With DFT (r2SCAN), we obtain for rhombohedral SnCd4Se5 (space group No. 166) (remark: doubtful) a density of states within about 0.2 eV of the Fermi level of 0.105 states/eV per atom. With EV93, we obtain for Na2SiSe3 (space group Cmc21) a mean electron mass of 0.96 electron masses. With DFT (PBEsol), we obtain for LiZnGe (space group P63/mmc) a volume of 15.7 Å³ per atom. Experimentally, LiZnGe (P-6m2) has a volume of 16.49 Å³/atom (diffraction). With r²SCAN+D3(BJ)-ATM, we obtain for triclinic C4H5IN2O (space group No. 2) (-4.5% (010) biaxial strain, out-of-plane dimension fixed) (remark: doubtful) a mean electron mass of 1.44 electron masses. With hybrid DFT (HSE06), we obtain for monoclinic Sn3Te4 (space group No. 12) a calculated band gap of 0.00 eV. Calculations on tetragonal Zn3La2Mg (space group No. 123) ([110], [001] shear strain component = +4.5%) with DFT (PBEsol) yield a calculated band gap of 0.00 eV. With DFT (LDA), we obtain for cubic Ni7V (space group No. 225) (remark: doubtful) a bulk modulus of 259 GPa. With PET-MAD-S 1.6+D3(BJ) (machine-learned potential), we obtain for C13H6S12 (space group P-1) (at 0.5 GPa) a volume of 14.2 Å³ per atom. When C13H6S12 (P-1) at ambient pressure is measured, the volume is 15.35 Å³/atom (150 K, diffraction). Calculations on tetragonal Pt4Ti3 (space group No. 139) with PET-OMat-S (machine-learned potential) yield a lowest optical phonon at the zone centre (negative if imaginary) of 59.86 cm⁻¹. With SevenNet-0 (machine-learned potential), we obtain for hexagonal TlZr2N (space group No. 194) a bulk modulus of 121 GPa. With DFT (PBEsol), we obtain for EuFCl (space group P4/nmm) (-1% uniaxial strain along [001]) a net moment of 2.33 μB per atom. With HSEsol, we obtain for trigonal Fr3HBr2 (space group No. 164) (with the lattice vectors of Fr3HCl2) an elastic constant C33 of 21.39 GPa, an elastic constant C44 of 14.09 GPa, a Poisson's ratio (Hill average) of 0.324, a longitudinal speed of sound in a polycrystal of 2.054 km/s, a transverse speed of sound in a polycrystal of 1.049 km/s and an elastic Debye temperature of 102.1 K. With DFT (PBEsol), we obtain for orthorhombic La2AsBi (space group No. 74) an energy relative to the R-3m order of 28.02 meV/atom. Calculations on orthorhombic Cu2Ge2SSe3 (space group No. 65) with DFT (r2SCAN) yield a density of states within about 0.2 eV of the Fermi level of 0.495 states/eV per atom. Calculations on hexagonal GaMnZrC (space group No. 187) with PET-OMat-S (machine-learned potential) yield a lowest optical phonon at the zone centre (negative if imaginary) of 74.49 cm⁻¹. Calculations on orthorhombic AuS2Cl (space group No. 20) (+1% [100] uniaxial strain) with DFT (LDA) yield a volume of 23.1 Å³ per atom. With PET-MAD-S 1.6 (machine-learned potential), we obtain for cubic AlRhRuTi (space group No. 216) (+2.4% isotropic strain within the (110) plane) an energy relative to the unstrained cell of 17.06 meV/atom and a mean in-plane stress, positive in tension of 7.843 GPa. Calculations on cubic NiScLiSi (space group No. 216) with SCAN yield a hole mass (harmonic mean over directions) of 0.385 m_e. With DFT (PBEsol), we obtain for monoclinic WSbS5 (space group No. 15) an energy of formation of -0.16 eV per atom. With r²SCAN+rVV10, we obtain for trigonal W2ZrSe8 (space group No. 164) a hole mass (harmonic mean over directions) of 0.559 m_e. With SevenNet-0 (machine-learned potential), we obtain for LuAuOS (space group Cmme) a shear modulus (Hill average) of 27.07 GPa, a Young's modulus (Hill average) of 74.06 GPa, a Poisson's ratio (Hill average) of 0.368, a longitudinal speed of sound in a polycrystal of 3.562 km/s, a transverse speed of sound in a polycrystal of 1.629 km/s and an elastic Debye temperature of 212.2 K. With DFT (r2SCAN), we obtain for trigonal Al5InP2As4 (space group No. 156) (-1% isotropic strain within the (0001) plane) a hole mass (harmonic mean over directions) of 0.311 m_e, a median energy of the optical transitions of 4.899 eV, an energy relative to the unstrained cell of 2.508 meV/atom and a mean in-plane stress, positive in tension of -1.768 GPa. With hybrid DFT (HSE06), we obtain for RbAg2AuS2 (space group C2/c) an energy of formation of -0.52 eV per atom. Calculations on cubic AuFe4Mo (space group No. 216) (-2% isotropic strain within the (001) plane) with DFT (PBEsol) (remark: doubtful) yield a volume of 12.0 Å³ per atom. With SCAN+rVV10, we obtain for trigonal AlGaN2 (space group No. 164) a calculated band gap of 2.67 eV. With DFT (r2SCAN), we obtain for orthorhombic Sn4Ag (space group No. 68) (remark: without LO-TO splitting) a top optical phonon of 136 cm⁻¹. With DFT (r2SCAN), we obtain for VCrB2 (space group Cm) a density of states within about 0.4 eV of the Fermi level of 0.515 states/eV per atom and an energy relative to the C2/m order of -2.758 meV/atom. Calculations on tetragonal TaHfGe (space group No. 139) with DFT (LDA) (remark: doubtful: it includes the strain energy of another functional's geometry) yield an energy of formation of -0.61 eV per atom. Calculations on orthorhombic Ge3Nb3N4O6 (space group No. 38) (with the lattice vectors of Zr3Nb3N4O6) with DFT (r2SCAN) yield a mean distance to the nearest neighbour of 2.011 Å and a mean distance from the Ge site to its 6 nearest neighbours of 2.133 Å. With PET-OMat-S (machine-learned potential), we obtain for cubic Mn3NbTe4 (space group No. 215) a volume of 29.3 Å³ per atom. Calculations on cubic PtRuSc2 (space group No. 225) with DFT (PBEsol) yield a bulk modulus of 161 GPa. Calculations on CaAu2GeS2Se2 (space group C2) with TASK yield a hole mass (harmonic mean over directions) of 0.718 m_e.